Calculated properties

ordered Sn0.9Si0.1 (space group R3m, no. 160), +3% biaxial strain in the (0001) plane
functional: PBEsol
density of states N(E) averaged over approximately EF ± 0.2 eV: 0.104 states/eV per atom
strain energy per atom: 16.25 meV per atom
mean in-plane stress σ∥ (positive = tensile): 2.436 GPa

Hf2WSe2Te4 (space group P3m1, no. 156)
functional: rVV10
lowest optical-branch frequency at the BZ center (negative for an imaginary mode): 18.56 cm^-1

AlN (space group R3m, no. 160)
functional: PET-OMat-S (machine-learned potential)
mean phonon thermal conductivity κph at a temperature of 300 K: 195.9 W/mK
κL perpendicular to c at room temperature: 218.4 W/mK
average lattice thermal conductivity of the isotopically pure crystal at room temperature: 196.1 W/mK
observed: AlN (P63mc): thermal conductivity = 170 W/(m K) (packaging ceramic); AlN (wurtzite, P63mc): thermal conductivity = 180 W/(m K) (ceramic)

ordered LiBa0.5Sr0.5Sb (space group P-3m1, no. 164)
functional: AM05
elastic modulus C13: 20.99 GPa
elastic modulus C33: 41.32 GPa
elastic modulus C44: 28.74 GPa
Voigt-Reuss-Hill Poisson ratio ν_VRH: 0.191
polycrystalline longitudinal sound velocity: 3.809 km s⁻¹
speed of sound (shear waves, polycrystal): 2.354 km s⁻¹

CsRbHfCl6 (space group F-43m, no. 216)
functional: AM05
remark: doubtful
electron effective mass m*: 1.99 m0

Hg2SnPbP4 (space group I-4)
functional: LDA
V/N: 25 A^3/atom

Pd2PtSn (space group P4/mmm, no. 123)
functional: vdW-DF2
density of states N(E) averaged over approximately EF ± 0.2 eV: 0.279 states/eV per atom
⟨vF⟩: 2.430 10⁵ m/s

ordered Cd0.5Hg0.25Zn0.25S (space group R3m, no. 160)
functional: r2SCAN
electron effective mass m*: 0.12 m0

HfTi5C3 (space group P31m, no. 157)
functional: HSE06
calculated band-gap energy: 0.0 eV

ordered Hg0.2Zn0.8Se0.6Te0.4 (space group Imm2, no. 44)
functional: PBEsol
calculated direct band gap: 0.349 eV

Ba4AsSe2Cl (space group P2/m)
functional: r2SCAN
formation energy: -2.2 eV/atom

rock-salt HfN (space group Fm-3m, no. 225), +5.4% shear strain between [110] and [001]
functional: HSE06
lowest optical-branch frequency at the BZ center (negative for an imaginary mode): 504.2 cm^-1

MgBi2Te4 (space group R-3m, no. 166)
functional: DD-r2SCANH
calculated band-gap energy: 1.2 eV

CaTiF6 (space group Fm-3m)
functional: TPSSh
calculated band-gap energy: 6.2 eV

Ti4WRu (space group P4/mmm, no. 123)
functional: r2SCAN
mass density: 8.323 g cm⁻³
average nearest-neighbor distance: 2.676 Å
a: 3.141 Å
c-axis length: 9.637 Å
average nearest-neighbor distance at the 14-coordinate Ti site: 2.935 Å

MgZrCuAg (space group F-43m, no. 216)
functional: SevenNet-0 (machine-learned potential)
remark: without LO-TO splitting
highest optical phonon frequency at Γ: 230 cm^-1

sphalerite (ZnS), +2% uniaxial strain along [001], other dimensions held
functional: r2SCAN
remark: without LO-TO splitting
highest optical phonon frequency at Γ: 265 cm^-1
observed: unstrained ZnS (F-43m): highest zone-centre phonon = 277 cm⁻¹ (Raman scattering at room temperature)

WPt2Cu (space group P4/mmm, no. 123), +1.5% biaxial strain in the (100) plane, other dimensions held
functional: HSE06
lowest optical-branch frequency at the BZ center (negative for an imaginary mode): 97.47 cm^-1

VMoC2 (space group R3m, no. 160)
functional: r2SCAN
electrical resistivity at 300 K: 23 μΩ·cm

CaPb2Te3 (space group Immm, no. 71)
functional: PBEsol
a: 4.527 Å
cell length b: 6.402 Å
c-axis length: 13.62 Å
mass density: 7.044 g cm⁻³
average nearest-neighbor distance: 3.186 Å

W3Fe (space group Fm-3m, no. 225)
functional: r2SCAN
remark: not the ground state
density of states N(E) averaged over approximately EF ± 0.2 eV: 0.536 states/eV per atom
⟨vF⟩: 3.270 10⁵ m/s
spin polarization near the Fermi level: 21.07 %
maximum site-projected spin moment: 2.552 μB

Eu4O4SeS (space group C2/m, no. 12)
functional: PBEsol
compression modulus: 97 GPa

Ca2LaFeO6 (space group Fm-3m)
functional: GW (G₀W₀@r2SCAN)
remark: not the ground state
calculated band-gap energy: 2.2 eV

Pd4Cu (space group Fmmm, no. 69)
functional: r2SCAN
a: 3.866 Å
cell length b: 3.868 Å
c-axis length: 19.07 Å
mass density: 11.39 g cm⁻³
average nearest-neighbor distance: 2.661 Å
mean Cu–neighbor distance (12 nearest neighbors): 2.654 Å

Pt5SiAs (space group P4/mmm, no. 123)
functional: r2SCAN
V/N: 16 A^3/atom

Ga4NP2As (space group Cm, no. 8)
functional: Hartree-Fock
calculated band-gap energy: 6.3 eV

B20 NiSi (space group P213), +2.4% uniaxial strain along [111]
functional: HSE06
calculated band-gap energy: 0.0 eV
observed: unstrained NiSi (Pnma): band gap = 0 eV (metallic, no gap)

LaTeF (space group R-3m, no. 166)
functional: r2SCAN
V/N: 29 A^3/atom

Ba3Mg2As4 (space group C2/m)
functional: r2SCANh
calculated band-gap energy: 0.3 eV

magnesite (MgCO3) (space group R-3c, no. 167), -3% uniaxial strain along [1-100]
functional: PET-OMat-S+D3(BJ) (machine-learned potential)
V/N: 9 A^3/atom
observed: unstrained MgCO3 (R-3c): volume = 9.31 Å³/atom (297 K, diffraction)

Ti2FeIr2CuGa2 (space group P-4m2, no. 115)
functional: HISS
V/N: 13 A^3/atom

CaSnTi2O6 (space group Amm2, no. 38)
functional: PBEsol
V/N: 13 A^3/atom